Simulation summary

Calculations on PdAuIn4Sb4 (C222, #21) with MACE-MPA-0 (machine-learned potential) yield a formation energy per atom of -0.12 eV atom⁻¹.
Calculations on BAlP2 (P-4m2, #115) with PET-OMat-S (machine-learned potential) (remark: without LO-TO splitting) yield a highest phonon wavenumber at q = 0 (without LO–TO splitting) of 670 1/cm.
Calculations on MoCrS4 (P-6m2, #187) with r²SCAN+rVV10 yield a volume per atom of 17.2 Å³ per atom.
Calculations on tungsten dioxide (Pa-3, #205) with vdW-DF-cx yield a calculated VBM–CBM gap of 0.00 eV.
Calculations on rock-salt VC (Fm-3m) (at 5 GPa) with LDA yield a volume per atom of 8.4 Å³ per atom. In the lab, VC (Fm-3m) at ambient pressure shows a volume of 9.14 Å³/atom (diffraction).
Calculations on InAlO3 (R-3c, #167) with PBE yield an elastic stiffness coefficient c13 of 82.78 GPa, an elastic stiffness coefficient c33 of 282.7 GPa, an elastic stiffness coefficient c44 of 83.06 GPa, a Hill-averaged Poisson ratio of 0.326, a longitudinal acoustic velocity (polycrystalline average) of 6.691 km/s and a speed of sound (shear waves, polycrystal) of 3.399 km/s.
With PBE, we obtain for CaCdAsBr (Pmm2, #25) a lattice parameter a of 4.674 Å, a unit-cell edge length b of 5.013 Å, a length of lattice vector c of 6.236 Å, a crystallographic density D_x of 3.492 g/cc, an average distance from each atom to its closest neighbor of 2.718 Å and a d_min(Cd–first shell) of 2.567 Å.
Calculations on W3MoTe8 (Pm) (+2.25% uniaxial strain along [001], other dimensions held) with LDA+SOC yield an electronic DOS in a window of about ±0.4 eV centered on the Fermi energy of 0.324 states/eV per atom.
Calculations on NbN (P63mc) with PBEsol yield a DOS(E_F) of 0.290 states/eV per atom and a mean Fermi velocity ⟨v_F⟩ of 3.153 10⁵ m/s.
With PBE, we obtain for Tl2InGaSe4 (I-42m) (+4.5% uniaxial strain along [001]) a calculated lowest direct bandgap of 0.851 eV.
Calculations on Ir (Im-3m) with SCAN (remark: doubtful: the cell isn't fully relaxed) yield a calculated VBM–CBM gap of 0.00 eV. Measurements on Ir (fcc, Fm-3m) find a band gap of 0 eV (a metal, no gap).
Calculations on CdBi5 (P-62m) (at 6 GPa) with PBEsol yield a volume per atom of 26.7 Å³ per atom.
With r2SCAN, we obtain for MoVC (P3m1, #156) an electronic DOS in a window of about ±0.2 eV centered on the Fermi energy of 0.474 states/eV per atom and a mean Fermi velocity ⟨v_F⟩ of 4.842 10⁵ m/s.
With PBEsol, we obtain for ordered In0.8Al0.2N (R3m, #160) a volume per atom of 14.5 Å³ per atom.
Calculations on Heusler LiNi2Sn with PBEsol yield an electronic DOS in a window of about ±0.2 eV centered on the Fermi energy of 0.597 states/eV per atom and a mean Fermi velocity ⟨v_F⟩ of 5.474 10⁵ m/s.
Calculations on BaTaSbO6 (F-43m) with PBE yield a formation energy per atom of -2.27 eV atom⁻¹.
Calculations on BaGd (Pm-3m, #221) ((001) plane strained biaxially by +2%, remaining dimensions unchanged) with PBE yield a mean Fermi velocity ⟨v_F⟩ of 1.807 10⁵ m/s and a maximum local spin moment of 7.083 μB.
With r2SCAN, we obtain for PdNi6Cu2Sn3 (P-3m1, #164) (at 3 GPa) a volume per atom of 13.0 Å³ per atom.
Calculations on NbMo (Cmmm, #65) (at 8 GPa) with PBE yield an electronic DOS in a window of about ±0.2 eV centered on the Fermi energy of 0.602 states/eV per atom and a mean Fermi velocity ⟨v_F⟩ of 7.948 10⁵ m/s.
With WC, we obtain for potassium germanium iodide (Pm-3m, #221) (remark: doubtful: the gap is so narrow that the bands may be inverted) a hole effective mass (harmonic mean over directions) of 0.027 mₑ.
With LDA, we obtain for HfSSe (P3m1, #156) ((0001)-plane biaxial strain: -1.5%) (remark: without LO-TO splitting) a highest phonon wavenumber at q = 0 (without LO–TO splitting) of 313 1/cm.
Calculations on SnCdO2 (Cm, #8) (Cm configuration, 33% heteroatomic pairs) with PBE+D3(BJ) yield a volume per atom of 19.3 Å³ per atom.
Calculations on tetragonal lead monoxide ((001) plane strained biaxially by -1.5%, remaining dimensions unchanged) with rev-vdW-DF2 yield an E_strained − E_unstrained of 4.465 meV per atom and an average in-plane stress (tensile positive) of -2.114 GPa.
Calculations on KLaHf2O6 (Pmm2) with PBE yield a volume per atom of 14.3 Å³ per atom.
With PBEsol, we obtain for CoNiCu (C2) (-4.5% biaxial strain in the (010) plane) a total magnetic moment per atom of 0.69 Bohr magnetons per atom.
With optB86b-vdW, we obtain for Al4PN3 (P-43m) a lowest zone-center optical phonon frequency (negative if imaginary) of 240.4 1/cm.
Calculations on hcp cobalt (initial symmetry P-3m1) with RPBE yield a total magnetic moment per atom of 1.63 Bohr magnetons per atom. In the lab, it shows a saturation moment per atom of 1.715 μB (extrapolated to 0 K).
With SCAN, we obtain for WMo2N3 (P-6m2, #187) (remark: doubtful: the average over energy may be far from the value at the Fermi level itself, and can even change the other way) an electronic DOS in a window of about ±0.4 eV centered on the Fermi energy of 0.431 states/eV per atom.
With PBE, we obtain for FeCoMn2 (F-43m, #216) a formation energy per atom of 0.07 eV atom⁻¹.
Calculations on BaSi (Cmcm) with PBEsol yield a lowest zone-center optical phonon frequency (negative if imaginary) of 74.09 1/cm.
Calculations on CdZn2O3 (P3m1) (+2% biaxial strain in the (0001) plane) with PBE yield a strain component in the direction normal to (0001) of -1.859 %.
Calculations on LiV3O2F6 (P21/c) with r2SCAN yield a maximum local spin moment of 1.950 μB.